Simulation summary

Within DFT-r2SCAN, the (0001) surface of CoRu7 in P-6m2 is found to have a H adsorption energy (r2SCAN) of -0.68 eV, a *CO adsorption energy ΔE from r2SCAN of -2.012 eV and an atomic hydrogen adsorption energy minus CO adsorption energy from the r²SCAN meta-GGA of 1.34 eV. Within the study of a molecule's splitting in DFT (r2SCAN, on a path from the gas that only a learned potential relaxed), the (11-1) surface plane of YNi2B2 in C2/c, No. 15 (remark: on (11−1)) is found to have an E_a(H2(g) dissociative adsorption, r2SCAN) of 0 eV. Within DFT-r2SCAN, NaNi6Ge4 in R-3m, No. 166 is found to have a theoretical E_gap of 0.00 eV. Within optB86b-vdW, LiNb2Te4 in P3m1, No. 156 is found to have a theoretical E_gap of 0.00 eV. The (010) surface plane of monoclinic gadolinium molybdate was studied in band alignment (HSE06, as a correction to r2SCAN+U+rVV10) (remark: about 0.6 eV less on a face of like energy), where its HSE06 CBO vs. GaAs at the lowest-energy facet equals -0.22 eV and its lower of the HSE06 electron and hole injection barriers from GaAs equals -0.22 eV. ordered SnSe0.75S0.25 in R3m, No. 160 was studied in DFT-HSE06, where its theoretical minimum direct band gap equals 0.65 eV, its theoretical band gap including spin-orbit coupling equals 0.46 eV, its calculated density equals 5.44 g/cm^3 and its formation energy with respect to competing phases equals 48 meV atom⁻¹. In the lab, SnSe0.75S0.25 (alloy, Pnma) shows a band gap of 0.99 eV (77 K) and a band gap of 0.94 eV (300 K). Within r2SCANh, CsCu2VSe4 in Ama2, No. 40 is found to have a total magnetic moment per atom of 0.00 Bohr magnetons per atom. Within DFT-r2SCAN, Cs2CaTe2 in Ibam is found to have a total magnetic moment per atom of 0.00 Bohr magnetons per atom. Within r2SCAN+U, Y24Cu7CoO48 in P-1 (remark: the magnetic order is undecided) is found to have a total magnetic moment per atom of 0.03 Bohr magnetons per atom. The (105) surface of Co4Pd3 in I4/mmm was studied in DFT-r2SCAN, where its surface energy γ equals 1.87 J m-2. Li2Fe3SbO8 in P63mc, No. 186 was studied in r2SCAN+U, where its site magnetic moment (max.) equals 3.95 μ_B, its magnetization equals 0.00 T and its energy gain of the FM state over the most stable alternative spin configuration equals -22 meV per magnetic atom. RbSm2CuSe4 in Cmcm, No. 63 was studied in DFT-r2SCAN, where its mean atomic volume equals 27.5 Å3/atom. In the lab, it shows a volume of 27.01 Å³/atom (diffraction). Li4Sn3O8 in R-3m, No. 166 was studied in DFT-r2SCAN, where its mean atomic volume equals 11.3 Å3/atom. Within DFT-r2SCAN, Se_i in AlZr4N3 in P63/mmc, No. 194 is found to have a partial atomic volume of a single added Se atom of 7.9 Å^3 and a total magnetic moment of the cell with one extra Se atom relative to the pristine cell of 0.00 μ_B. Cs8LaSm7Ge8Se32 in P1, No. 1 was studied in HSEsol (remark: 4f levels left out), where its theoretical E_gap equals 2.56 eV. Within DFT-PBEsol, La8Ge5Bi in I-4, No. 82 is found to have a K_0 of 54 GPa.